First-principles data

MgMn2As2 (P-3m1); r²SCAN; ρ 4.84 g cm⁻³; cohesive energy per atom 3.33 eV atom⁻¹
ClF₄NO (I4/m, no. 87); r2SCAN+D4; atomic volume 14 Å³ per atom
PdTe₂Ti (Pmn2₁, no. 31); PBEsol; magnetization M 0.0 Bohr magnetons per atom
AlInSe₂ (I4/mcm, no. 140); HSE06; E_form -0.8 eV atom⁻¹
BaPdSb (P6̄m2, no. 187); PBEsol; ω_log 8.2 meV; clean-limit London penetration depth 59 nm; clean-limit coherence length 733 nm; λ × mean-squared phonon energy 52 meV²
AlLiRh₂ (Fm3̄m, no. 225); PBEsol; resistivity of a square wire of width 8 nm at room temperature 14.8 uOhm cm
Cl₄NaSc (P2/m, no. 10); HSE06+D3; E_form -2.3 eV atom⁻¹
AlHf₄In₅ (P4/m, no. 83); r²SCAN; hyperbolic bandwidth 0.00 eV; chroma C* 2; lightness in CIE L*a*b* colour space 76; colour coordinate a* 1; yellowness (b*) -1; lowest plasma energy Ep over electric-field directions 3.09 eV
AgNO₃ (P2₁/m, no. 11); r2SCAN+rVV10; atomic volume 12 Å³ per atom [experimental value: AgNO3 (Pbca): volume 12.97 Å³/atom (diffraction)]
CaS₄Sc₂ (P2₁/m, no. 11); r²SCAN; ρ 2.68 g cm⁻³; ΔE vs. competing phases 46 meV per atom; cohesive energy per atom 5.37 eV atom⁻¹
GeLi₂Te₄Zn (I4̄, no. 82); r2SCAN+rVV10; E_form -0.6 eV atom⁻¹
NaCa3N (P63/mmc); r²SCAN; lowest principal value of ρe-ph at room temperature from the r2SCAN functional 6.86 uOhm cm; resistivity anisotropy ρ_max/ρ_min (r2SCAN) 3.5; ρph(77 K) from Ziman's formula with r2SCAN 2.15 uOhm cm; temperature coefficient of the phonon-limited resistivity at room temperature in r2SCAN 0.37 % per K; electron mean free time in the Drude model at room temperature 32.6 fs; ħω_p (r²SCAN) 3.38 eV